Calculated properties

We ran MACE-MPA-0 (machine-learned potential) on PtPd3 (P-6m2) and found that its volume is 15.6 Å³/atom.
We ran r2SCAN+rVV10 on zinc cyanamide (ZnCN2) (R-3m) and found that its volume is 10.5 Å³/atom. Experiment gives ZnCN2 (I-42d) a volume of 13.16 Å³/atom (293 K, diffraction).
We ran DFT (r2SCAN) on Sn6Se5Te (C2/m) and found that its volume is 28.0 Å³/atom.
We ran r2SCAN+rVV10 on ScCo4Zn intermetallic (F-43m) (+1.5% strain applied along the [111] axis) and found that its volume is 12.8 Å³/atom.
When the beryllium zinc selenide Be3ZnSe4 (P-43m) (under 5 GPa) is calculated with DFT (PBEsol), the volume is 17.1 Å³/atom.
When Cd4MgSeTe4 (Imm2) is calculated with DFT (PBEsol), the volume is 32.6 Å³/atom.
When Au3La3Sb2AsH3 (R3) is calculated with DFT (PBEsol), the volume is 19.5 Å³/atom.
We ran r2SCAN+D3(BJ) on InSiTe2S (C2) and found that its volume is 28.3 Å³/atom.